First-principles data

SCAN run on Al (#225) finished: volume = 16.1 Å3/atom; vs measured: volume = 16.41 Å³/atom (diffraction)
revTPSS run on YAlN2 (#166) finished: calculated energy gap = 0.63 eV
PBEsol run on zinc-blende AlAs finished: static dielectric constant κ = 11.6; vs measured: static permittivity = 10.06 (300 K)
LDA run on (010)-oriented K4NaCl5 surface (#71), 12.3 Å film finished: CBM depth below vacuum = 1.26 eV
rVV10+U run on Hf2ZrTiO8 (#82) (remark: doubtful: it includes the strain energy of another functional's geometry) finished: E_mix (ref. HfZrO4 and HfTiO4, both I41/a) = -0.135 meV per atom
PBEsol run on Pb2SSe (#47), neutral selenium-on-sulfur antisite defect, under +0.75% of biaxial strain in the (100) plane ({110} on the underlying cubic axes), 32-atom cell finished: mean radial displacement of the defect's first coordination shell (positive outward) = 0.049 Å, maximum atomic displacement in the host lattice = 0.051 Å
rigid-ion Morse (force field) run on MgZnO2 (R-3m), (10-10) surface, 3.5 Å film finished: surface energy σ = 1.82 J/m2
RPBE run on MnAlGe, (100) film, about 8 Å thick finished: calculated energy gap = 0.00 eV
SevenNet-l3i5 (machine-learned potential) run on Bi2AlRuO6 (#148) finished: VRH shear modulus G = 50.74 GPa, E_VRH = 133.0 GPa, frequency of the highest optical mode at Γ in the computed cell = 669.2 1/cm, E_mix (ref. BiRuO3 and BiAlO3, both R3c) = 33.77 meV per atom, ν_VRH = 0.311, longitudinal sound velocity vl (polycrystalline) = 4.538 km s⁻¹
MS2 run on SnPtS4 (C2/m), sheet, 2 layers finished: ionization potential (IP) = 6.27 eV
LDA run on (001)-oriented FeB-type TiSi surface, 10.0 Å film finished: surface energy σ = 2.87 J/m2
PBEsol run on Ge5Si2C (#156) finished: volume = 19.2 Å3/atom
PBE run on NiSi, (001) film, about 11 Å thick, with Ge for the outermost Si finished: average nearest-neighbor distance ⟨dNN⟩ = 2.294 Å, geometric thickness (center to center of the outermost atoms) = 10.54 Å, distance from a substituted site to the nearest host atom in the film = 2.396 Å
PET-OMAD-S (machine-learned potential) run on BePbAsP (R3m) (remark: doubtful: the cell and its end members may not have kept one structure) finished: E_mix (ref. BePbAs2 and BePbP2, both R3m) = 17.50 meV per atom
PW91 run on (110)-oriented WNi surface (#123), 11.3 Å film finished: vacuum work function = 3.92 eV
MACE-MPA-0 (machine-learned potential) run on (110)-oriented half-Heusler ZrCoSb surface (#216), 6.5 Å film finished: surface energy σ = 1.52 J/m2
SevenNet-0 (machine-learned potential) run on NaLiSc2F8 (#10) finished: bulk modulus K = 59 GPa
SCAN run on TiGe2O6 (#5) finished: direction-averaged hole mass mh (harmonic mean) = 3.823 mₑ
WC run on TiS2 (#164), sheet, 2 layers (remark: doubtful) finished: N(E) within ~0.2 eV of EF = 0.149 states/eV per atom
PBE run on (11-20)-oriented hcp Pt surface, 4.1 Å film finished: average nearest-neighbor distance ⟨dNN⟩ = 2.614 Å, height difference between the highest and lowest nuclei in the film = 2.573 Å, closest atom–atom distance = 2.573 Å
PBEsol run on rhombohedral BaTiO3, nitrogen replacing oxygen, 16.7% N finished: total spin moment per cell = 1 Bohr magnetons, maximum site-projected spin moment = 0.611 Bohr magnetons
LDA run on rock-salt TiN (Fm-3m), (110) surface, 9.0 Å film finished: surface energy σ = 3.27 J/m2
PBEsol run on Y4P2Se3 (P-6m2) finished: formation energy from the elements = -1.39 eV/atom
PBE run on (110)-oriented cubic InN surface, 5.4 Å film finished: CBM depth below vacuum = 4.56 eV; vs measured: InN (P63mc): electron affinity = 5.7 eV